DFT results

At the r2SCAN level, a neutral titanium-on-zirconium antisite (Ti_{Zr}) in ZrTiSi₄ in F222 (36-atom host supercell, chemical potentials taken from the elemental phases) shows a formation energy E_f of -0.07 eV.
According to GFN1-xTB (tight binding), antimony at the germanium position (Sb_{Ge}) in GeSi₇ in R3 (1 of 4 replaced) has an electronic density of states near the Fermi level (within about 0.4 eV) of 0.230 states/eV per atom.
According to PBE, a (001) film of Pt (ca. 10 Å thick, outermost platinum exchanged for nickel) has a magnetic moment of 0.56 μB per atom.
At the PBEsol level, Hf₂SiGeO₈ in Fmm2 (remark: doubtful) shows a hole effective mass mh* harmonically averaged over directions of 2.027 m₀.
According to AM05, a neutral Al-on-Pt antisite in Pt2Al3 in P-3m1 (30-atom cell) has an electronic density of states near the Fermi level (within about 0.4 eV) of 0.190 states/eV per atom.
According to PBE+D3, a sheet of BiSb₃Te₆ in Cm (2L) has a calculated E_gap of 0.44 eV. Experimentally, bulk BiSb3Te6 (alloy, R-3m) has a band gap of 0.17 eV (FTIR absorption edge).
At the r2SCAN level, Ni₄ZnCdO₈ in I4̄ (remark: doubtful: so small a gap may close between the k-points) shows a calculated E_gap of 0.02 eV.
At the LDA level, a (001)-oriented surface of Ga₂Al₂GeO₈ in C2/m (film 7.6 angstroms in thickness) (remark: doubtful: it includes the strain energy of another functional's geometry) shows a γ_surf of 1.87 J/m2.
At the BLYP level, the (11-20) surface of YAlO3 in R-3c (5.3 Å film) shows an electron affinity of 1.82 eV.
According to PBE, a (112̄0)-oriented surface of TiTaC₂ in R3̄m (film 4.7 angstroms in thickness) has a mean distance to the closest neighbouring atom of 2.144 angstrom, a film thickness t from the outermost nuclear positions of 3.147 angstrom and a shortest interatomic distance d_min of 2.090 angstrom.
At the r²SCAN+D3(BJ) level, a neutral tellurium vacancy defect (Vac_{Te}) (next to 3 Ti) in TiMoSe₂Te₂ in P3m1 (24-site supercell) shows an average outward breathing displacement of the defect's nearest neighbours of 0.292 angstrom and a maximum host-atom displacement Δr_max of 0.997 angstrom.
At the PBE level, a (110)-oriented surface of zinc-blende AlN (film 6.2 angstroms in thickness) shows a γ_surf of 2.20 J/m2.